{"formula": "Au3AgIn", "sg": "P3m1", "xc": "DFT-LDA", "atomic volume [Å^3/atom]": 19.3}
{"formula": "NiSi", "sg": "Cmmm", "xc": "SevenNet-l3i5 (machine-learned potential)", "remark": "doubtful: it relaxed to a cell whose proportions differ from the given one's by over 8%", "atomic volume [Å^3/atom]": 11.3, "observed": "NiSi (Pnma): volume 12.09 Å³/atom (diffraction)"}
{"formula": "Mg3Se2Te", "sg": "P3m1", "case": "(0001) biaxial strain, ε = -1.5%", "xc": "WC", "atomic volume [Å^3/atom]": 28.3}
{"formula": "MnNiZn2Te4", "sg": "Pmm2", "case": "+1% biaxial strain in the (001) plane", "xc": "PET-OMat-S (machine-learned potential)", "atomic volume [Å^3/atom]": 28.3}
{"formula": "Cr2WTa3C6", "sg": "P3", "xc": "SevenNet-0 (machine-learned potential)", "atomic volume [Å^3/atom]": 11.0}
{"formula": "SrGa2Se4", "sg": "Cccm", "case": "(010) biaxial strain, ε = -1.2%", "xc": "r2SCAN meta-GGA", "atomic volume [Å^3/atom]": 26.8}
{"formula": "In4PAs2Sb", "sg": "Pmm2", "case": "(001) biaxial strain, ε = +2.4%", "xc": "PET-OMat-S (machine-learned potential)", "atomic volume [Å^3/atom]": 31.1}
{"formula": "HfSSe", "sg": "P3m1", "case": "uniaxially strained by -1% along [11-20]", "xc": "PET-OMAD-S+D3(BJ) (machine-learned potential)", "atomic volume [Å^3/atom]": 21.3}
{"formula": "AuAlMn3O8", "sg": "Cm", "xc": "vdW-DF-cx", "atomic volume [Å^3/atom]": 10.4}
{"formula": "rock-salt NbC", "sg": "Fm-3m", "xc": "r²SCAN+rVV10", "atomic volume [Å^3/atom]": 11.4, "observed": "volume 11.16 Å³/atom (diffraction)"}
{"formula": "Ta2W3CN4", "sg": "Amm2", "case": "+1% uniaxial strain along [001]", "xc": "DFT (PBEsol)", "atomic volume [Å^3/atom]": 10.4}
{"formula": "K2TaVO6", "sg": "Amm2", "case": "(001) biaxial strain, ε = -1.5%", "xc": "PET-OMAD-S (machine-learned potential)", "atomic volume [Å^3/atom]": 12.0}
{"formula": "CsCl-type MgLa", "xc": "PBE+D3(BJ)", "atomic volume [Å^3/atom]": 29.6, "observed": "volume 31.05 Å³/atom (diffraction)"}
{"formula": "Bi2PbHfO6", "sg": "R-3", "case": "at 3 GPa", "xc": "SevenNet-l3i5+D3(BJ) (machine-learned potential)", "atomic volume [Å^3/atom]": 15.7}
{"formula": "Hf2Ti2CN3", "sg": "R-3m", "case": "uniaxially strained by +1.5% along [0001]", "xc": "SevenNet-l3i5 (machine-learned potential)", "atomic volume [Å^3/atom]": 11.0}
{"formula": "Ge5Si", "sg": "Imm2", "case": "uniaxially strained by -3% along [100]", "xc": "GFN1-xTB (tight binding)", "atomic volume [Å^3/atom]": 23.6}
{"formula": "PdCoSi4", "sg": "P4/mmm", "case": "(001) biaxial strain, ε = +2.25%", "xc": "DFT (PBEsol)", "atomic volume [Å^3/atom]": 14.2}
{"formula": "Zn2Ni3O5", "sg": "R-3m", "case": "no spin", "xc": "DFT (PBEsol)", "atomic volume [Å^3/atom]": 9.0}
{"formula": "Na2PtO2", "sg": "Immm", "case": "uniaxially strained by +1% along [001]", "xc": "DFT (PBEsol)", "atomic volume [Å^3/atom]": 13.7, "observed": "unstrained Na2PtO2 (Immm): volume 13.71 Å³/atom (diffraction)"}
{"formula": "PbSi2CGe2", "sg": "P3m1", "xc": "r2SCAN meta-GGA", "atomic volume [Å^3/atom]": 19.2}
{"formula": "TaOTe", "sg": "Cmmm", "xc": "DFT (PBE)", "atomic volume [Å^3/atom]": 18.8}
{"formula": "cubic SrF2", "sg": "Fm-3m", "case": "(001) biaxial strain, ε = +1.5%", "xc": "MACE-MPA-0 (machine-learned potential)", "atomic volume [Å^3/atom]": 17.3, "observed": "unstrained SrF2 (Fm-3m): volume 16.26 Å³/atom (diffraction)"}
{"formula": "Bi2SbTe3", "sg": "P3m1", "case": "+2.4% uniaxial strain along [1-100]", "xc": "PBE+D3(BJ)", "atomic volume [Å^3/atom]": 33.1}
{"formula": "CeRhZn2In3", "sg": "P-4m2", "xc": "MACE-MPA-0 (machine-learned potential)", "atomic volume [Å^3/atom]": 22.3}